PBEsol gives pyrolusite (MnO₂) (remark: not the ground state) a largest local magnetic moment (spin contribution) of 2.667 Bohr magnetons. In experiments on it, the ordered moment is 2.34 μB (for Mn).

HSE03 predicts that Gd₂EuO₃ (Imm2) has a largest local magnetic moment (spin contribution) of 6.816 Bohr magnetons.